Calculated properties

According to DD-r2SCANH, Zn4SiGeO8 in F-43m, no. 216 has a computed electronic band gap of 5.23 eV.
According to HSE06@PBE, NaBaP in P-62m, no. 189 has a computed electronic band gap of 1.56 eV.
At the PBEsol+DMFT level, Ir2CoAl4 in R-3m shows a computed electronic band gap of 0.00 eV.
As measured, Ag2CdGeS4 (orthorhombic, Pna2_1, Pna21) has a band gap of 2.32 eV. According to HSE12, Ag2CdGeS4 in I-4, no. 82 has a computed electronic band gap of 2.29 eV.
According to r²SCAN, ScInAl2N4 in P-4m2, no. 115 (-1.2% biaxial strain in the (100) plane) has a computed electronic band gap of 2.38 eV.
Experimentally, unstrained ScS (Fm-3m) has a band gap of 0 eV (metallic, no gap). According to rev-vdW-DF2, NaCl-type scandium monosulfide (-2.25% uniaxial strain along [001]) has a computed electronic band gap of 0.00 eV.
According to HSE12, IrCu in P4mm, no. 99 has a computed electronic band gap of 0.00 eV.
Experiment gives unstrained ThNF (R-3m) a band gap of 3.0 eV (approximate experimental value). According to HSE, ThNF (thorium nitride fluoride) in R-3m, no. 166 (+2.25% biaxial strain in the (0001) plane, other dimensions held) has a computed electronic band gap of 3.30 eV.
Experimentally, AgI (wurtzite, P63mc) has a band gap of 2.8 eV (300 K). According to evGW0@PBEsol, NaCl-type silver(I) iodide has a computed electronic band gap of 1.58 eV.
According to r2SCAN0, InGa4BSb6 in P3m1, no. 156 has a computed electronic band gap of 0.60 eV.
At the HSE03 level, MnPtNi2 in C2/m shows a computed electronic band gap of 0.00 eV.
At the HSE level, Ir7Sn in Fm-3m shows a computed electronic band gap of 0.00 eV.
At the HSE level, Ti2C in Pbcn shows a computed electronic band gap of 0.00 eV.
At the HISS level, KNbO3 (potassium niobium oxide) in Amm2, no. 38 (+3.38% shear strain between [001] and [100]) shows a computed electronic band gap of 4.23 eV.
At the HSE level, CsCo2P2 in I4/mmm (+1.6% uniaxial strain along [001], other dimensions held) shows a computed electronic band gap of 0.00 eV.
As measured, unstrained CdSe (sphalerite, F-43m) has a band gap of 1.7 eV (300 K, direct). At the GLLB-SC level, zincblende cadmium selenide (+1.2% biaxial strain in the (110) plane) shows a computed electronic band gap of 1.26 eV.